First-principles data

1. stannite copper manganese tin sulfide, uniaxially strained by -1% along [001]: DFT-LDA density of states within about 0.2 eV of the Fermi level 0.182 states/eV per atom, spin polarisation near the Fermi level 28.07 %, largest spin moment on one atom 4.158 μB; vs experiment: Cu2MnSnS4 (I-42m): ordered moment 4.28 μB (for Mn, at 2 K, by neutron diffraction, on a single crystal)
2. Pt2Ag3NiIr [#8]: hybrid DFT (HSE06) density of states within about 0.2 eV of the Fermi level 0.325 states/eV per atom, spin polarisation near the Fermi level -17.91 %, largest spin moment on one atom 1.419 μB
3. Te3As4 [#166], +2.4% equibiaxial strain in (0001): DFT-LDA (remark: doubtful: the average over energy may be far from the value at the Fermi level itself, and can even change the other way) density of states within about 0.2 eV of the Fermi level 0.085 states/eV per atom
4. ZnAuSr2 [#11]: mBEEF density of states within about 0.2 eV of the Fermi level 0.698 states/eV per atom
5. Ni4Mo5 [#139]: rMS-RPBEl density of states within about 0.2 eV of the Fermi level 0.890 states/eV per atom
6. L12 triiron aluminide [#221]: DFT (r2SCAN) density of states within about 0.2 eV of the Fermi level 0.388 states/eV per atom, spin polarisation near the Fermi level -41.74 %, largest spin moment on one atom 2.566 μB; vs experiment: Fe3Al (bcc, CsCl superlattice): ordered moment 2.14 μB (for Fe, Fe II site)
7. Ga3Se4 [#166]: optB88-vdW density of states within about 0.2 eV of the Fermi level 0.170 states/eV per atom
8. BePb3Te3S [R3m], on the lattice of BeHg3Te3S: TPSS density of states within about 0.2 eV of the Fermi level 0.317 states/eV per atom
9. PTe [#63]: SCAN+rVV10 density of states within about 0.2 eV of the Fermi level 0.441 states/eV per atom
10. Ni2Sr2As2N [#12], uniaxially strained by -1% along [001]: HISS density of states within about 0.2 eV of the Fermi level 0.389 states/eV per atom
11. ScC2 [#12]: DFT (PBEsol) density of states within about 0.2 eV of the Fermi level 0.110 states/eV per atom, shear modulus (Hill average) 65.50 GPa, Young's modulus (Hill average) 167.3 GPa, Poisson's ratio (Hill average) 0.277, longitudinal speed of sound in a polycrystal 7.775 km/s, transverse speed of sound in a polycrystal 4.316 km/s
12. Al3Ag3Ti2 [#47], with the lattice vectors of Ti2Zn3Al3: DFT-LDA density of states within about 0.2 eV of the Fermi level 0.712 states/eV per atom